In experiments on ZrGeO4 (I41/a), the highest zone-centre phonon is 802 cm⁻¹ (powder, Raman spectroscopy). Calculations on tetragonal ZrGeO4 [P4/mmm, No. 123] with MACE-MPA-0 (machine-learned potential) (remark: without LO-TO splitting) yield a highest zone-center phonon frequency of 626 cm⁻¹. Calculations on trigonal ordered Cd0.5Hg0.5Se [P3m1, No. 156] (ε_[1-100] = +1.5%, uniaxial) with PET-OMat-S (machine-learned potential) yield a lowest optical phonon at the zone centre (negative if imaginary) of 27.96 cm⁻¹. Calculations on GeSi4C5 [Cm] (+3% uniaxial strain along [010]) with PBEsol (remark: doubtful: it includes the strain energy of another functional's geometry) yield an energy relative to the unstrained cell of 17.12 meV/atom. Calculations on cubic RbO4Cl [F-43m, No. 216] (+1.2% biaxial strain parallel to (001)) with PBE (remark: doubtful) yield a hole mass (harmonic mean over directions) of 3.416 m_e.